compound & symmetry & system & theory & result & experiment \\
\hline
cobalt trifluoride & P4/mbm, No. 127 & - & r²SCAN+U & maximum atomic magnetic moment μ$_{max}$ 3.09 Bohr magnetons; μ_0M_s 0.00 T; FM stabilisation energy against the most favourable competing order -219 meV per magnetic atom & CoF3 (rhombohedral VF3 type, R-3c): ordered moment 4.4 μB (for Co, neutron diffraction) \\
pseudo-hollandite TlCr$_{5}$Se$_{8}$ & - & - & r²SCAN fit to orders, Monte Carlo & Curie temperature from exchange parameters fitted to energies of magnetic configurations 150 K & - \\
nitrosyl iodide & C2/m, No. 12 & - & r²SCAN+D4 & magnetic moment per atom 0.00 Bohr magnetons per atom & - \\
CaLuPt$_{2}$P$_{2}$ & P6$_{3}$/mmc, No. 194 & - & r²SCAN & magnetic moment per atom 0.00 Bohr magnetons per atom & - \\
KNaTe & P6$_{3}$/mmc, No. 194 & - & r²SCAN & formation energy from the elements -1.17 eV/atom & - \\
Ge$_{3}$VO$_{8}$ & Cmmm, No. 65 & - & r²SCAN & FM stabilisation energy against the most favourable competing order -6 meV per magnetic atom & - \\
Cs$_{3}$Pb$_{3}$Bi & P$\bar{1}$, No. 2 & - & r²SCAN & energy relative to the most stable decomposition products 2 meV atom⁻¹ & - \\
Mo$_{2}$Mn$_{4}$ZnAl & R$\bar{3}$m, No. 166 & - & PBE & density ρ 8.18 g/cm3; energy relative to the most stable decomposition products 97 meV atom⁻¹; cohesive energy of the solid 4.12 eV/atom; DOS(E$_{F}$) 0.69 per eV per atom & - \\
NaMn$_{4}$HO$_{4}$ & I$\bar{4}$, No. 82 & - & r²SCAN & cell volume per atom 12.5 Å³ per atom & - \\
CsMoI$_{4}$ & R3m, No. 160 & - & r²SCAN+rVV10 & maximum atomic magnetic moment μ$_{max}$ 2.23 Bohr magnetons; μ_0M_s 0.00 T; FM stabilisation energy against the most favourable competing order -110 meV per magnetic atom & - \\
Cs$_{2}$CrTiCl$_{6}$ & C2, No. 5 & - & r²SCAN+U & maximum atomic magnetic moment μ$_{max}$ 3.42 Bohr magnetons; μ_0M_s 0.00 T; FM stabilisation energy against the most favourable competing order -78 meV per magnetic atom & - \\
Na6MnN3 & P63/mcm & - & r²SCAN & cell volume per atom 21.1 Å³ per atom & - \\
orthorhombic barium indate & - & - & r²SCAN & cell volume per atom 17.0 Å³ per atom & volume 16.97 Å³/atom (diffraction) \\
Cs2LiBiF6 & Fm-3m & - & r²SCAN+rVV10 & theoretical bandgap energy 5.33 eV & - \\
CuFeO(PO$_{4}$) & C2/c, No. 15 & - & r²SCAN & maximum atomic magnetic moment μ$_{max}$ 3.90 Bohr magnetons; μ_0M_s 0.00 T; FM stabilisation energy against the most favourable competing order -84.3 meV per magnetic atom & - \\
CuCoMnF6 & P21 & - & r²SCAN+U & magnetic moment per atom 0.78 Bohr magnetons per atom & - \\
Fe$_{5}$Ti$_{3}$O$_{12}$ & P1, No. 1 & transition: Curie & r²SCAN+U fit to orders, Monte Carlo & Curie temperature from exchange parameters fitted to energies of magnetic configurations 165 K & - \\
CsLaTiO$_{4}$ & P4/nmm, No. 129 & - & HSE06 & formation energy from the elements -3.04 eV/atom & - \\
Ra$_{2}$BaAg$_{3}$P$_{3}$ & P$\bar{6}$2m, No. 189 & - & a fit to the RPA's screening (on r²SCAN's bands) & screening wavenumber 1.25 Å⁻¹ & - \\
LaLuTe3 & Cmcm & - & BEEF-vdW & magnetic moment per atom 0.00 Bohr magnetons per atom & - \\
Fe$_{2}$RhSn & F$\bar{4}$3m, No. 216 & - & PBE & theoretical bandgap energy 0.00 eV & - \\
Zn3In2S6 & P3m1 & - & HSE06 & theoretical bandgap energy 0.74 eV & band gap 2.8 eV (optical absorption) \\
YPt$_{4}$Be$_{4}$ & P4$_{2}$/nmc, No. 137 & - & r²SCAN & magnetic moment per atom 0.00 Bohr magnetons per atom & - \\
ZnSiAsP & I2$_{1}$2$_{1}$2$_{1}$, No. 24 & - & r²SCAN+rVV10 & formation energy from the elements -0.32 eV/atom & - \\
RhPd$_{2}$Pt$_{6}$ & Immm, No. 71 & - & PBE & magnetic moment per atom 0.00 Bohr magnetons per atom & - \\
SrSeF$_{6}$ & Fm$\bar{3}$m, No. 225 & - & G0W0@r²SCAN & smallest direct energy gap from single-shot GW with r²SCAN orbitals and eigenvalues 8.13 eV; G₀W₀/r²SCAN gap difference E$_{g}$(direct) − E$_{g}$(fundamental) 0.00 eV & - \\
K$_{3}$Mn$_{2}$Sb$_{2}$As$_{2}$ & P4mm, No. 99 & - & PBE & cell volume per atom 33.0 Å³ per atom & - \\
ThAs$_{2}$O$_{7}$ & P6$_{3}$/mmc, No. 194 & - & PBE & density ρ 3.66 g/cm3; cohesive energy of the solid 5.41 eV/atom & ThAs2O7 (β, orthorhombic): density 5.6 g/cm³ \\
AgCuO$_{2}$ & C2/m, No. 12 & - & HSE06 & theoretical bandgap energy 1.11 eV & - \\
RbCu2F7 & Cmmm & - & r²SCAN & density ρ 4.21 g/cm3; cohesive energy of the solid 3.45 eV/atom & - \\
La$_{3}$Pt$_{4}$In$_{4}$ & Pbam, No. 55 & - & r²SCAN & density ρ 10.19 g/cm3; energy relative to the most stable decomposition products 78 meV atom⁻¹; cohesive energy of the solid 4.96 eV/atom; DOS(E$_{F}$) 0.68 per eV per atom & - \\
cesium manganese iodide & P6$_{3}$/mmc, No. 194 & - & r²SCAN+U+rVV10 & theoretical bandgap energy 3.30 eV & - \\